Simulation summary

Compound	Symmetry	Case	Functional	Remark	Result	measured
ScBN2	R3m, No. 160	-	HSEsol+SOC	-	theoretical E_g 3.58 eV	-
gamma′-NbCo3	-	-	PBEsol	doubtful	average DOS within approximately ±0.2 eV of the Fermi level 0.986 states/eV per atom	-
4H-SiC	-	(10-10) in-plane biaxial strain of -1.5%	Vashishta (force field)	-	cell volume per atom 10.1 Å^3/atom	unstrained SiC (R3m): volume = 10.33 Å³/atom (diffraction)
stannite-type Cu2HgSnSe4	-	-	r2SCAN0	-	theoretical E_g 1.13 eV	band gap = 0.17 eV (tetragonal)
Nb2O5	Pbam, No. 55	(001) biaxial strain, ε_∥ = +1.5%, ε_⊥ = 0	HSE06	-	theoretical lowest direct bandgap 3.950 eV	unstrained Nb2O5 (orthorhombic, Pbam): band gap = 3.5 eV
In4P2AsSb	R3m, No. 160	-	GFN1-xTB (tight binding)	-	cell volume per atom 28.6 Å^3/atom	-
B2 RuAl	Pm-3m, No. 221	(001) in-plane biaxial strain of +2.4%	PBE	without LO-TO splitting	highest optical phonon frequency at Γ 294 cm^-1	-
Mo3WTe8	-	sheet	rev-vdW-DF2	-	E_vac − E_F 4.74 eV	-